Computed values

r2SCAN predicts that Ru substituting for Ge in Fe13Ge3 (Pm-3m) (1 in 6) has a lattice constant a of 5.785 Å, a mean distance from the doped site to its 8 nearest neighbours of 2.512 Å and a change in volume per atom of 0.966 %.
vdW-DF-C09 predicts that a (001)-oriented surface of Cl4 Mg1 Tl2 (C2/m, no. 12) (15.1 Å slab) (remark: doubtful: it includes the strain energy of another functional's geometry) has a surface energy of 0.26 J/m2.
PBEsol predicts that a (11-20)-oriented surface of Al5 As2 Sb3 (R3m, no. 160) (6.3 Å slab) (remark: doubtful: the gap is so narrow that the bands may be crossed or inverted) has a calculated band gap of 0.03 eV.
r2SCAN gives the (10-10) surface of ZnHfN2 (R-3m) (9.5 Å film) a surface energy of 2.23 J/m2.
r2SCAN predicts that the (010) surface of GaAl4PAs4 (Imm2) (10.0 Å film) has an electron affinity of 4.34 eV.
r2SCAN+D3(BJ) gives In1 Si1 Te3 (P-31m, no. 162) a lattice constant a of 7.074 Å and a lattice constant c of 7.219 Å.
r2SCAN predicts that a lanthanum atom occupying a hafnium lattice site (La<sub>Hf</sub>) in Co7 Ge6 Hf4 (Im-3m, no. 229) (1 in every 8 substituted) has a lattice constant a of 7.852 Å, a mean distance from the doped site to its 12 nearest neighbours of 2.891 Å and a change in volume per atom of 2.831 %.
r2SCAN gives the (10-10) surface of La3Sb2S (P-3m1) (15.3 Å film) a work function of 2.97 eV.
r2SCAN predicts that Pt3CuAl6 (P3m1) has a formation energy of -0.88 eV/atom.
WC gives epsilon-Fe<sub>3</sub>Ge a density of states within about 0.2 eV of the Fermi level of 0.777 states/eV per atom, a spin polarisation near the Fermi level of -21.48 % and a largest spin moment on one atom of 2.005 μB. Experiment gives Fe3Ge (P63/mmc) an ordered moment of 2 μB (hexagonal kagome, Mn3Sn type, for Fe).
rVV10 predicts that the (111) surface of NpH2 (Fm-3m) (8.9 Å film) (remark: not the ground state; doubtful: it includes the strain energy of another functional's geometry) has a surface energy of 1.14 J/m2.
HISS predicts that a (010)-oriented surface of Co1 V5 (Cmmm, no. 65) (18.3 Å slab) (remark: doubtful: it includes the strain energy of another functional's geometry) has a surface energy of 3.37 J/m2.
PBEsol gives S3 Sr4 (R-3m, no. 166) a lowest optical phonon at the zone centre (negative if imaginary) of 49.72 cm⁻¹.
r2SCAN predicts that Cu1 Ni8 (I4/mmm, no. 139) has a volume of 10.6 Å³/atom.
r2SCAN+SOC gives Sr1 Tl3 (Pm-3m, no. 221) a volume of 30.1 Å³/atom.
HSE06 gives Hf2ZnC (R-3m) a density of states within about 0.2 eV of the Fermi level of 0.372 states/eV per atom and a mean Fermi velocity of 5.006 10⁵ m/s.
LDA gives a (11-20)-oriented surface of Co1 Mo2 Ni1 Si2 (R3m, no. 160) (7.7 Å slab) a work function of 4.96 eV.
rMS-RPBEl predicts that a phosphorus atom occupying a sulfur lattice site (P<sub>S</sub>) (site 4 of 10) in Hf2 Nb1 S10 Zr2 (P3m1, no. 156) (1 in every 30 substituted) (remark: doubtful: it includes the strain energy of another functional's geometry) has a substitution energy of 2.76 eV.
r2SCAN predicts that a tellurium atom occupying a sulfur lattice site (Te<sub>S</sub>) (site 4 of 4) in Ga1 In3 S4 (Pm, no. 6) (1 in every 16 substituted) has a calculated widest gap near the Fermi level of 1.934 eV and a calculated gap between filled and empty levels of 1.934 eV.
r2SCAN gives a (100)-oriented surface of Ba1 Ge2 Mg2 (I4/mmm, no. 139) (6.9 Å slab) a calculated band gap of 0.00 eV.
r2SCAN+SOC predicts that a (11-20)-oriented surface of Ti<sub>2</sub>InN MAX phase (4.6 Å slab) has a work function of 3.78 eV.
non-SCC DFTB (tight binding) gives the (100) surface of stishovite (SiO2) (P42/mnm) (4.2 Å film) a surface energy of 0.93 J/m2. As measured, SiO2 (phase not stated) has a mean surface energy of 0.307 J/m² (silica).
r2SCAN+rVV10 gives Pb4 S3 Se1 (Pmmm, no. 47) a calculated widest gap near the Fermi level of 0.688 eV and a calculated gap between filled and empty levels of 0.688 eV.
HISS+SOC predicts that Pb2PdCl6 (P21/c) has a calculated band gap of 3.57 eV.